Calculated properties

r2SCAN gives MgZn4SSe4 [R3m] a calculated smallest direct gap of 2.060 eV.
r2SCAN predicts that lithium metazirconate [C2/c] has a calculated density of 3.548 g/cm3, a mean nearest-neighbor separation of 1.925 angstrom, a unit-cell edge length a of 10.15 angstrom, a unit-cell parameter b of 5.644 angstrom, a lattice angle β of the conventional cell of 124.2 degrees and an average distance from the Zr site to its 3 nearest neighbors of 2.005 angstrom. In experiments on it, the density is 4150 kg/m³ (298 K, theoretical density) and a = 5.427, b = 9.031, c = 5.423 Å (powder X-ray diffraction, on the paper's own axes).
rMS-RPBEl predicts that iron gallium sulfide (Fe2Ga2S5) [P-3m1] (-1.2% axial strain in the [11-20] direction) (remark: not the ground state) has a net magnetization of 0.9 Bohr magnetons per atom.
MACE-MPA-0 (machine-learned potential) gives LiGeSb [P63mc] a formation energy from the elements of -0.2 eV atom⁻¹.